Simulation summary

As measured, LuTaO4 (P2/c) has a volume of 11.92 Å³/atom (diffraction). We ran HSEsol on M'-type LuTaO<sub>4</sub> and found that its volume is 12 Å³ per atom.

When Ti3Bi2 in P4/nmm is calculated with r2SCAN, the volume is 24 Å³ per atom.

When Bi<sub>2</sub>NiO<sub>6</sub> in P4<sub>2</sub>/mnm, tetragonal is calculated with r2SCAN+U, the volume is 13 Å³ per atom.

When Sr(VO)2(PO4)2 (Fdd2) is measured, the volume is 11.50 Å³/atom (293 K, diffraction). We ran r2SCAN+U on Sr(VO)<sub>2</sub>(PO<sub>4</sub>)<sub>2</sub> in Fdd2, orthorhombic and found that its volume is 12 Å³ per atom.

When CaAgGa in Pnma, orthorhombic is calculated with r2SCAN, the volume is 22 Å³ per atom.

We ran rev-vdW-DF2 on Ho2CCl2 in R-3m and found that its volume is 21 Å³ per atom.

We ran r2SCAN+D4 on CdGaON in Pca2<sub>1</sub>, orthorhombic and found that its volume is 13 Å³ per atom.

We ran r2SCAN on Cd4SeS3 in Pmn21 and found that its volume is 26 Å³ per atom.

We ran r2SCAN+U on CrMoO<sub>4</sub> in C2/m, monoclinic and found that its volume is 13 Å³ per atom.

When Ti2AlN in P63/mmc is calculated with r2SCAN, the volume is 13 Å³ per atom.

When ScTiO in P-3m1, trigonal is calculated with r2SCAN, the volume is 14 Å³ per atom.

We ran r2SCAN on HfTi4Bi4 in I4/m and found that its volume is 24 Å³ per atom.

When Tb<sub>3</sub>Ni<sub>2</sub>Ga<sub>9</sub> in Immm, orthorhombic is calculated with r2SCAN, the volume is 17 Å³ per atom.

When Tm<sub>4</sub>B<sub>6</sub>O<sub>15</sub> in C2/c, monoclinic is calculated with r2SCAN, the volume is 9 Å³ per atom.

When HfH<sub>2</sub>Te in R3m, rhombohedral is calculated with r2SCAN+rVV10, the volume is 14 Å³ per atom.

Measurements on SrAl2O4 (P21) find a volume of 13.71 Å³/atom (diffraction). When SrAl<sub>2</sub>O<sub>4</sub> in C2, monoclinic is calculated with r2SCAN+rVV10, the volume is 14 Å³ per atom.

We ran HSE06 on PtSnO<sub>4</sub> in Cmmm, orthorhombic and found that its volume is 11 Å³ per atom.

Experimentally, Nb5Ga3 (I4/mcm) has a volume of 16.78 Å³/atom (diffraction). When Nb<sub>5</sub>Ga<sub>3</sub> in I4/mcm, tetragonal is calculated with PBEsol, the volume is 16 Å³ per atom.

When ZnIrF<sub>6</sub> in R-3, rhombohedral is calculated with r2SCAN, the volume is 12 Å³ per atom.

We ran r2SCAN on BaCdGa<sub>3</sub> in I-4m2, tetragonal and found that its volume is 24 Å³ per atom.

When Cu<sub>2</sub>SiTe<sub>3</sub> in Cc, monoclinic is calculated with r2SCAN+rVV10, the volume is 26 Å³ per atom.

We ran r2SCAN on SrCoGa<sub>4</sub> in Pmma, orthorhombic and found that its volume is 18 Å³ per atom.

When La<sub>3</sub>AlS<sub>6</sub> in Cmc2<sub>1</sub>, orthorhombic is calculated with r2SCAN+rVV10, the volume is 26 Å³ per atom.

When Sc3AlO6 in Cmc21 is calculated with HSE06, the volume is 11 Å³ per atom.